DFT results

A neutral P-site vacancy in Ru2PSb [Pmn2_1] (32-atom cell, chemical potentials of the pure elements) was studied in MACE-MPA-0 (machine-learned potential), where its defect formation enthalpy ΔHf equals 3.11 eV.
Within r2SCAN, a (100)-oriented ramsdellite manganese(IV) oxide surface (d_slab = 18.1 Å) (remark: not the ground state) is found to have a largest on-site spin moment of 2.480 μB.
bcc tantalum metal was studied in PBE, where its atomic volume equals 18.3 Å3/atom. When it is measured, the volume is 18.06 Å³/atom (diffraction).
Si6Sn5Ge [Cm] was studied in r2SCAN, where its electron band mass equals 0.26 m_e.
A neutral Zn-site vacancy in KZnP [P6_3/mmc] ((0001)-oriented, in-plane biaxial strain of -1%, supercell size 24 atoms) was studied in vdW-DF-C09, where its net magnetic moment of the simulation cell (spin only) equals 0.002 μB and its largest on-site spin moment equals 0.000 μB.
Within r2SCAN, a (010)-oriented HfTiS4 surface [Pc] (d_slab = 6.2 Å) is found to have an EA of 5.40 eV.
S replacing P in TiPI [P3m1] (on 1 of 9 sublattice sites) was studied in PBE+D3(BJ), where its net magnetic moment of the simulation cell (spin only) equals 1 μB and its largest on-site spin moment equals 0.143 μB.
Within LDA, a (100)-oriented Sn2ZnO3 surface [C2/m] (d_slab = 4.4 Å) is found to have an EA of 4.09 eV.
Within LDA, Co2GeSi [P2_1] is found to have a calculated band gap of 0.00 eV.
A neutral Ge interstitial in hexagonal-diamond germanium [P6_3/mmc] (48-atom cell, chemical potentials of the pure elements) was studied in PET-OMat-S (machine-learned potential), where its defect formation enthalpy ΔHf equals 2.43 eV.
Within LDA, a (100) slab of calcium manganate (CaMnO3) [Pnma] (d_slab = 10.6 Å) (remark: not the ground state) is found to have a largest on-site spin moment of 2.561 μB.
Zn5S4Te [I-4m2] was studied in r2SCAN, where its electron band mass equals 0.18 m_e.
Within HSE06, AlGa2BNP3 [Pm] (remark: doubtful: it includes the strain energy of another functional's geometry) is found to have an excess enthalpy over a mechanical mixture of Amm2 Ga3BNP3 and Amm2 Al3BNP3 of 9.910 meV atom⁻¹.
Cd2BiSbGa2S8 [C2] was studied in PBEsol, where its mass density equals 4.524 g/cm^3, its average distance from each atom to its closest neighbor equals 2.393 angstrom, its lattice parameter along the a axis equals 7.778 angstrom, its b-axis lattice constant equals 11.56 angstrom, its c-axis length equals 7.770 angstrom and its angle between the a and c axes of the conventional cell equals 90.09 degrees.
Within PBEsol, a (11-20)-oriented CoCuSn2 surface [P-3m1] (d_slab = 7.9 Å) is found to have an electronic DOS in a window of about ±0.2 eV centered on the Fermi energy of 0.758 states/eV per atom.
A film, in (0001) orientation, of tantalum digermanide (TaGe2) (~11 Å thick, outermost Ge replaced by Al) was studied in PBE, where its E_vac − EF equals 4.37 eV.